Computed values

Crystal & Space group & Method & Lattice thermal conductivity along the a axis at 300 K from the Boltzmann transport equation with r2SCAN [W/m·K] & Phonon thermal conductivity along b at 300 K from r²SCAN Boltzmann transport calculations [W/m·K] & Lattice thermal conductivity along [001] at 300 K obtained by solving the BTE with r2SCAN force constants [W/m·K] & Λ at κ_cum/κ_L = 0.5 (r2SCAN phonon BTE, 300 K) [nm] & Tr(κ_L)/3 of the isotopically pure material at 300 K (BTE, r2SCAN functional) [W/m·K] & Γ_4ph/Γ_total of heat-carrying phonons at 300 K (r2SCAN, BTE) [%] & measured \\
\hline
cobalt sulfoantimonide (CoSbS) & P2₁3, cubic & r2SCAN+rVV10 & 16.38 & 16.38 & 16.38 & 94.8 & 16.58 & 2.5 & CoSbS (Pbca): thermal conductivity 7.86 W/(m K) (polycrystal, 98% dense, 300 K, laser flash with DSC heat capacity); CoSbS (phase not stated): thermal conductivity 9.6 W/(m K) (298 K) \\
elpasolite AlLiK₂F₆ & - & r2SCAN meta-GGA & 2.70 & 2.70 & 2.70 & 10.3 & 2.70 & 19.2 & - \\
Mo₂Bi₃SbO₁₂ & P1, triclinic & r2SCAN meta-GGA & 1.62 & 1.74 & 1.19 & 2.2 & 1.48 & 16.7 & - \\
wurtzite indium monophosphide & - & r2SCAN meta-GGA & 62.48 & 62.48 & 63.66 & 604.9 & 63.29 & 31.5 & InP (F-43m): thermal conductivity 0.68 W/(cm K), or 68 W/(m K) (300 K, n-type); InP (cubic, F-43m): thermal conductivity 70 W/(m K) \\
ZrOS & P213 & r2SCAN meta-GGA & 9.13 & 9.13 & 9.13 & 35.6 & 9.37 & 2.6 & - \\
CuLuS₂ & P3m1, trigonal & r2SCAN meta-GGA & 5.99 & 5.99 & 4.44 & 74.0 & 5.49 & 16.0 & - \\
Be₂CdTe₃ & Cc, monoclinic & r2SCAN meta-GGA & 7.77 & 7.09 & 7.46 & 216.6 & 7.76 & 8.3 & - \\
Bi₂Sr₂O₂S₃ & C2/m, monoclinic & r2SCAN meta-GGA & 1.25 & 2.83 & 0.99 & 6.8 & 1.75 & 13.3 & - \\